Comparing methods with experiment: band gap

C40 TaGe2
- calculated, hybrid DFT (HSE06): 0.00 eV
- calculated, SCAN: 0.00 eV
- calculated, DFT (PBEsol): 0.00 eV
- calculated, DFT (LDA): 0.00 eV
- calculated, DFT (r2SCAN): 0.00 eV
- calculated, mBEEF: 0.00 eV
- calculated, MVS: 0.00 eV
- calculated, OFR2: 0.00 eV
- lab: 0 eV (C40, a metal, no gap)

K2Hg3Sn2S8 (Aea2)
- calculated, DFT (PBE): 1.43 eV
- calculated, GLLB-SC, on the r2SCAN+rVV10 structure: 2.41 eV
- calculated, HSE06+D3: 2.15 eV
- calculated, optB88-vdW: 1.08 eV
- calculated, hybrid DFT (HSE06): 2.42 eV
- calculated, DFT (LDA): 1.07 eV
- calculated, DFT (PBEsol): 1.29 eV
- calculated, LC-ωPBE, on the r2SCAN+rVV10 structure: 6.91 eV
- lab: 2.39 eV (α, orthorhombic)
- lab: 2.4 eV (α, orthorhombic)

PbV2O6 (Pnma)
- calculated, DFT (r2SCAN): 2.39 eV
- calculated, hybrid DFT (HSE06): 3.37 eV
- calculated, DFT (PBEsol): 2.01 eV
- calculated, GW (G0W0@HSE06): 3.95 eV
- calculated, DFT (PBE): 1.98 eV
- lab: 2.6 eV

A-site-ordered perovskite EuCu3Fe4O12
- calculated, r2SCAN+U: 0.12 eV
- calculated, DFT (r2SCAN): 0.00 eV
- calculated, hybrid DFT (HSE06): 2.00 eV
- lab: 0.12 eV (A-site ordered quadruple perovskite, low-temperature antiferromagnetic insulator, ceramic, infrared reflectivity)

fluorite-type PtAl2 (Fm-3m)
- calculated, DFT (PBE): 0.00 eV
- calculated, r2SCAN-L: 0.00 eV
- calculated, hybrid DFT (HSE06): 0.00 eV
- calculated, DFT (r2SCAN): 0.00 eV
- calculated, GW (G0W0@PBEsol): 0.00 eV
- calculated, HSEsol: 0.00 eV
- calculated, DFT (PBEsol): 0.00 eV
- calculated, RPBE: 0.00 eV
- lab: 0 eV (a metal, no gap)

pyrochlore Tl2Mn2O7
- calculated, PBEsol with ACBN0's U's: 0.95 eV
- calculated, r2SCAN+U: 0.22 eV
- calculated, hybrid DFT (HSE06): 1.19 eV
- calculated, DFT (r2SCAN): 0.00 eV
- lab: 1.6 eV (optical gap, pyrochlore, 295 K, approximate, from onset of optical conductivity, reflectivity Kramers-Kronig analysis)

Ca3SiO (Imma)
- calculated, DFT (LDA): 0.00 eV
- calculated, DFT (PBEsol): 0.00 eV
- calculated, r2SCAN+D3(BJ): 0.26 eV
- calculated, GW (G0W0@r2SCAN): 0.83 eV
- calculated, DFT (PBE): 0.15 eV
- calculated, hybrid DFT (HSE06): 0.62 eV
- calculated, DFT (r2SCAN): 0.32 eV
- calculated, r2SCAN0: 1.24 eV
- lab: 0.87 eV (powder, diffuse reflectance)

pyrite CuS2
- calculated, PBE+D3: 0.00 eV
- calculated, DFT (LDA): 0.00 eV
- calculated, r2SCAN+rVV10: 0.00 eV
- calculated, hybrid DFT (HSE06): 0.00 eV
- calculated, r2SCAN+D4: 0.00 eV
- calculated, DFT (PBE): 0.00 eV
- calculated, DFT (r2SCAN): 0.00 eV
- calculated, DFT (PBEsol): 0.00 eV
- lab: 0 eV (pyrite, a metal, no gap)

half-Heusler YPdBi
- calculated, BLYP: 0.00 eV
- calculated, DFT (r2SCAN): 0.18 eV
- calculated, DFT (PBE): 0.00 eV
- calculated, TASK: 0.29 eV
- calculated, DFT (LDA): 0.17 eV
- calculated, vdW-DF2: 0.00 eV
- calculated, hybrid DFT (HSE06): 0.31 eV
- calculated, LDA (VWN): 0.00 eV
- lab: 0.1 eV (4.6 K, scanning tunnelling spectroscopy)

alpha-NaVO3 (C2/c)
- calculated, DD-RSH-CAM: 7.15 eV
- calculated, DFT (LDA): 3.10 eV
- calculated, DFT (PBE): 3.21 eV
- calculated, DFT (r2SCAN): 3.62 eV
- calculated, GW (G0W0@r2SCAN): 5.83 eV
- calculated, r2SCAN+rVV10: 3.59 eV
- calculated, DFT (PBEsol): 3.25 eV
- calculated, revPBE: 3.20 eV
- lab: 3.1 eV (powder, 295 K, diffuse reflectance)

LaCuGa3 (I4mm)
- calculated, DFT (PBE): 0.00 eV
- calculated, TPSS: 0.00 eV
- calculated, DFT (PBEsol): 0.00 eV
- calculated, DFT (LDA): 0.00 eV
- calculated, BLYP: 0.00 eV
- calculated, DFT (r2SCAN): 0.00 eV
- calculated, WC: 0.00 eV
- lab: 0 eV (a metal, no gap)

Ce3Au3Sb4 (I-43d)
- calculated, hybrid DFT (HSE06): 0.91 eV
- calculated, r2SCAN+rVV10: 0.27 eV
- lab: 0.07 eV (polycrystal, optical reflectivity)